DFT (LDA) predicts that tetradymite-type Sb2SeTe2 (+1% (0001) biaxial strain) has a wavenumber of the lowest-lying optical phonon at the Brillouin zone centre (negative if imaginary) of 50.53 cm^-1.

rVV10 gives AlIn4P5 (Imm2) ((100) biaxial strain, ε_∥ = -2.4%, ε_⊥ = 0) a computed E_gap of 0.98 eV. As measured, Al0.2In0.8P (P63mc) has a band gap of 1.8 eV (nanostructure, 300 K, broad cathodoluminescence peak assigned to the shell).

DFT-PBE gives NbS4V (Cmmm) a ρ of 3.933 g/cc, a mean nearest-neighbour (NN) spacing of 2.374 Å, an a of 8.302 Å, a cell parameter along the b axis of 8.375 Å, a cell parameter along the c axis of 3.304 Å and an average nearest-neighbor distance at the 3-coordinate S site of 2.404 Å.

DFT-r2SCAN gives C40 tantalum disilicide (P6422) (uniaxial [1-100] strain of +1.5%) an average lateral strain of -0.226 %.

PBE+U gives BrCuO2Pb2 (R-3m) a VRH shear modulus G of 10.23 GPa, an E_Hill of 28.98 GPa, an elastic stiffness coefficient c11 of 70.32 GPa, an elastic stiffness coefficient c12 of 45.69 GPa and an elastic stiffness coefficient c13 of 50.15 GPa.

PET-OMat-S (machine-learned potential) predicts that CrMn2Si (Fm-3m) has a volume of 11.1 Å³ per atom.

DFT-PBEsol predicts that AgH4Na3O4 (Cm) (uniaxial [010] strain of -2.25%) has an electron effective mass of 0.42 m0.

RPBE predicts that Cd2GeO6Si (R3) (remark: doubtful: it includes the strain energy of another functional's geometry) has a formation energy from the elements of -1.47 eV atom⁻¹.

DFT-PBEsol predicts that As4Ge3 (I-43d) (-1.6% (001) biaxial strain) has a volume of 22.0 Å³ per atom.

DFT-PBE predicts that GeMgO2 (P4/nmm) has an electron effective mass of 0.43 m0.

DFT-PBE gives a two-dimensional (2D) nanosheet of S4Se2Zr3 a VBM depth below vacuum of 6.01 eV.

revPBE+D3(BJ) predicts that zinc-blende GeC (F-43m) (-1% biaxial strain in the (001) plane) has a volume of 11.7 Å³ per atom.